DFT results

At the DFT-r2SCAN level, ordered InSb0.5P0.5(102) (#122) shows an E_surf of 0.55 J m-2. At the a hydrogen-like model (on r2SCAN+rVV10's band mass) level, interstitial Cu in HgCdSe2 (P-4m2) (remark: a hydrogen-like estimate) shows a defect donor level below the conduction band edge of 0.00 eV and a deepest defect level measured from the nearest band edge of 0.00 eV. At the DFT-r2SCAN level, zinc metasilicate ilmenite(0001) shows an IP of 6.19 eV. At the r2SCAN+U+rVV10 level, Ti2VO6 (#136) shows a formation energy from the elements of -3.01 eV/atom. At the DFT-r2SCAN level, Cu3Te2 (#11) shows a total magnetic moment per atom of 0.00 μ_B/atom. At the Boltzmann equation in r2SCAN+rVV10 level, Y3Cu3Sb4 (#220) (temperature: 300) shows a κ_l,avg (300 K, phonon BTE, r2SCAN) of 2.82 W m⁻¹ K⁻¹, a minimum principal component of κ_ph(300 K) from the BTE at the r²SCAN level of 2.82 W m⁻¹ K⁻¹, a κ_L anisotropy (max/min) at 300 K from the r²SCAN phonon BTE of 1.00, a mean relative phonon linewidth at 300 K (BTE, r2SCAN) of 0.93 % and a proportion of κ_L due to wave-like phonon tunnelling at 300 K (Boltzmann equation, r2SCAN) of 8.36 %. Measurements on it find a thermal conductivity of 3.8 W/(m K) (300 K, less the electrons' part). At the r2SCAN+U, scaled to measurement level, Mg2ZnO3 (#36) shows a Mn²⁺ emission energy (r2SCAN+U) of 2.42 eV. According to r2SCAN+U, MgVO2 (#166) has a cell volume per atom of 9.7 A^3/atom.